{"formula": "GaMo3N5", "sg": "P1, no. 1", "xc": "r²SCAN", "V/N [Å³/atom]": 10.4}
{"formula": "Mn3SiO8", "sg": "Immm", "xc": "r2SCAN+U", "V/N [Å³/atom]": 8.9}
{"formula": "CaNiO2", "sg": "Pmmn, no. 59", "xc": "r2SCAN+U", "V/N [Å³/atom]": 11.8}
{"formula": "CuInTe2", "sg": "P-3m1", "case": "no spin", "xc": "r2SCAN+rVV10", "V/N [Å³/atom]": 30.4, "expt.": "CuInTe2 (I-42d): volume 29.33 Å³/atom (diffraction)"}
{"formula": "Ta3C", "sg": "P21/m, no. 11", "xc": "r²SCAN", "V/N [Å³/atom]": 14.9}
{"formula": "AgGa2ZrO6", "sg": "C2/c, no. 15", "xc": "r²SCAN", "V/N [Å³/atom]": 12.7}
{"formula": "Ba2Ga4Ge13", "sg": "Fd-3m", "case": "no spin", "xc": "r²SCAN", "V/N [Å³/atom]": 24.8}
{"formula": "CsLi2As", "sg": "I41/amd, no. 141", "xc": "r²SCAN", "V/N [Å³/atom]": 37.3}
{"formula": "YCu3O3", "sg": "P2/c, no. 13", "xc": "r²SCAN", "V/N [Å³/atom]": 13.5}
{"formula": "TaGaC", "sg": "P4/nmm", "xc": "r²SCAN", "V/N [Å³/atom]": 14.0}
{"formula": "CrSnF7", "sg": "P2/c, no. 13", "xc": "r2SCAN+U+rVV10", "V/N [Å³/atom]": 11.3}
{"formula": "Li2Ru2BAs2", "sg": "I4/mmm, no. 139", "xc": "r²SCAN", "V/N [Å³/atom]": 15.3}
{"formula": "BaAl2Ge", "sg": "Pnma, no. 62", "xc": "r²SCAN", "V/N [Å³/atom]": 24.9}
{"formula": "La4BiSbO10", "sg": "P-1, no. 2", "case": "spin-paired calculation", "xc": "r2SCAN+rVV10", "V/N [Å³/atom]": 14.7}
{"formula": "Cu2Hg2SnSe5", "sg": "C2, no. 5", "xc": "r2SCAN+rVV10", "V/N [Å³/atom]": 25.2}
{"formula": "ScAlO3 perovskite", "sg": "Pnma", "xc": "r²SCAN", "V/N [Å³/atom]": 9.3, "expt.": "volume 9.30 Å³/atom (293 K, diffraction)"}
{"formula": "CuMg4V2O10", "sg": "C2, no. 5", "xc": "r2SCANh", "V/N [Å³/atom]": 10.5}
{"formula": "CuNiFeSnO5", "sg": "Pmn21, no. 31", "xc": "r2SCAN+U", "V/N [Å³/atom]": 11.7}
{"formula": "PrGaAl", "sg": "P-6m2", "xc": "r²SCAN", "V/N [Å³/atom]": 23.6}
{"formula": "Ba3Mg4Hg2Bi6", "sg": "C2/m, no. 12", "xc": "r²SCAN", "V/N [Å³/atom]": 34.6}
{"formula": "Ba2Mn2O5", "sg": "C2, no. 5", "xc": "r²SCAN", "V/N [Å³/atom]": 14.3}
{"formula": "Al3BN4", "sg": "Pmn21, no. 31", "xc": "r²SCAN", "V/N [Å³/atom]": 9.2}
{"formula": "CaY5Ni2N6", "sg": "P4mm", "xc": "PBEsol", "V/N [Å³/atom]": 14.1}
{"formula": "Zn2Ga3Ge5", "sg": "P-42m, no. 111", "xc": "r²SCAN", "V/N [Å³/atom]": 20.8}